crystal & symmetry & case & lab value & theory & remark & result \\
\hline
monoclinic Ni$_{2}$PdPtSi$_{4}$ & Pm, #6 & - & - & r2SCAN & - & density of states within about 0.2 eV of the Fermi level 0.245 states/eV per atom \\
hexagonal B$_{2}$C$_{2}$Cd$_{3}$Pb$_{3}$ & P$\bar{6}$m2, #187 & at 8 GPa & - & PBE & - & lattice constant a 3.871 Å; lattice constant c 14.00 Å; density 9.180 g/cm³; mean distance to the nearest neighbour 2.348 Å; shortest distance from Pb to its first shell of neighbours 2.235 Å; longest distance from Pb to its first shell of neighbours 2.510 Å \\
monoclinic GeO$_{8}$Pb$_{2}$Si & Pm, #6 & - & - & PBEsol & - & energy of formation -1.46 eV per atom \\
MgCd2TeO6 & Fm-3m & - & - & PBEsol & - & calculated band gap 0.00 eV \\
monoclinic AlB$_{2}$N$_{2}$Sb & Cm, #8 & - & - & rVV10 & - & mean distance from the Sb site to its 2 nearest neighbours 2.254 Å \\
tetragonal Ba$_{3}$O$_{5}$Ti & I4/mcm, #140 & - & - & r2SCAN & - & volume 17.7 Å³ per atom \\
monoclinic ordered In$_{0.4}$Ga$_{0.6}$N & C2, #5 & -3% uniaxial strain along [010], other dimensions held & - & LDA & - & mean electron mass 0.10 electron masses \\
cubic perovskite silver tantalate & - & -1% biaxial strain in the (001) plane & - & PBEsol & - & lowest optical phonon at the zone centre (negative if imaginary) -95.04 cm⁻¹ \\
rhombohedral AlBN$_{2}$ & R3m, #160 & - & - & PET-OMat-S (machine-learned potential) & - & lowest optical phonon at the zone centre (negative if imaginary) 308.4 cm⁻¹ \\
orthorhombic ordered In$_{0.5}$Ga$_{0.5}$Te & I222, #23 & - & - & HSE06 & doubtful: the step to a band edge, which was taken from another method's bands, may not hold here & calculated band gap 0.51 eV \\
monoclinic F$_{2}$Ge$_{2}$O & C2/m, #12 & -1.5% biaxial strain in the (001) plane & - & GW (G0W0 from PBEsol) & - & calculated smallest direct gap 4.776 eV \\
hexagonal MgNa$_{2}$Sn & P6$_{3}$/mmc, #194 & +1% uniaxial strain along [0001] & - & WC & - & lowest optical phonon at the zone centre (negative if imaginary) 55.25 cm⁻¹ \\
cubic AsCu$_{3}$ & Pm$\bar{3}$m, #221 & - & AsCu3 (P-3c1): volume 13.48 Å³/atom (diffraction) & LDA+SOC & - & volume 12.1 Å³ per atom \\
Ga & Im-3m & - & - & r2SCAN & - & density of states within about 0.2 eV of the Fermi level 0.383 states/eV per atom; energy relative to the Cmce structure 169.3 meV/atom \\
trigonal S$_{2}$Se$_{2}$SnTa & P3m1, #156 & - & - & rev-vdW-DF2 & doubtful: it includes the strain energy of another functional's geometry & energy of formation -0.49 eV per atom \\
orthorhombic AlGa$_{3}$P$_{3}$Sb & Pmm2, #25 & - & - & PET-OMAD-S (machine-learned potential) & - & shear modulus (Hill average) 36.80 GPa; Young's modulus (Hill average) 93.91 GPa \\
MgZnH2F2 & Cmmm & - & - & r2SCAN+rVV10 & - & calculated band gap 1.55 eV \\
rock-salt rubidium bromide & - & at 4 GPa & RbBr (Fm-3m) at ambient pressure: volume 40.65 Å³/atom (diffraction) & MACE-MPA-0+D3(BJ) (machine-learned potential) & - & volume 33.6 Å³ per atom \\
Ni3Sn3Si & Cm & - & - & WC & - & density of states within about 0.2 eV of the Fermi level 0.398 states/eV per atom \\
InPbSi & P63/mmc & - & - & MACE-MPA-0 (machine-learned potential) & - & volume 25.5 Å³ per atom \\
hexagonal zinc(II) sulfide (ZnS) & P6$_{3}$/mmc, #194 & - & ZnS (phase not stated): density 4.075 g/cm³ & r2SCAN & - & density 4.930 g/cm³; mean distance to the nearest neighbour 2.541 Å; lattice constant a 3.592 Å; lattice constant c 5.875 Å; shortest distance from Zn to another atom 2.541 Å \\
monoclinic Ni$_{3}$SbSn$_{3}$ & Cm, #8 & +1.5% biaxial strain in the (100) plane & - & PBEsol & - & density of states within about 0.2 eV of the Fermi level 0.468 states/eV per atom \\
monoclinic FeNi & C2/m, #12 & +1.5% uniaxial strain along [010] & unstrained Fe0.5Ni0.5 (alloy, Fm-3m): ordered moment 2.54 μB (single crystal, for Fe, 300 K, disordered, neutron scattering) & PW91 & - & density of states within about 0.2 eV of the Fermi level 0.958 states/eV per atom; mean Fermi velocity 2.631 10⁵ m/s; spin polarisation near the Fermi level -64.90 %; largest spin moment on one atom 2.570 μB \\
tetragonal O$_{9}$Pb$_{3}$Ti$_{2}$Zr & P4mm, #99 & - & - & PBE & without LO-TO splitting & top optical phonon 857 cm⁻¹ \\
tetragonal Al$_{2}$BiLaO$_{6}$ & P4/nbm, #125 & - & - & PBEsol & - & hole mass (harmonic mean over directions) 1.020 m_e; energy relative to the I-42m order 3.734 meV/atom \\
trigonal BrCl$_{2}$K$_{3}$ & P$\bar{3}$m1, #164 & -1% biaxial strain in the (0001) plane & - & PBE0 & - & calculated smallest direct gap 6.725 eV \\
orthorhombic MnPtTe$_{2}$ & Imm2, #44 & +2.4% biaxial strain in the (001) plane & - & PBE & - & calculated band gap 0.00 eV \\
Ni6GeSi & P4/mmm & -1% biaxial strain in the (001) plane & - & PBE & - & strain normal to the (001) plane 1.036 % \\
rutile titania & - & - & smallest direct gap 3.2 eV (rutile) & PW91 & - & calculated smallest direct gap 1.851 eV \\
orthorhombic PdPtSi$_{2}$ & Pmc2$_{1}$, #26 & +2% uniaxial strain along [001], other dimensions held & - & r2SCAN & - & density of states within about 0.2 eV of the Fermi level 0.237 states/eV per atom; energy relative to the unstrained cell 5.197 meV/atom; uniaxial stress, positive in tension 5.188 GPa \\
monoclinic AlGa$_{2}$N$_{4}$Sc & Pm, #6 & +3.6% shear strain between [001] and [100] & - & PBEsol & - & energy relative to the unstrained cell 3.735 meV/atom; shear stress 2.798 GPa \\
trigonal Ge$_{2}$Sc$_{2}$Te$_{5}$ & P$\bar{3}$m1, #164 & - & - & LDA & - & hole mass (harmonic mean over directions) 0.840 m_e \\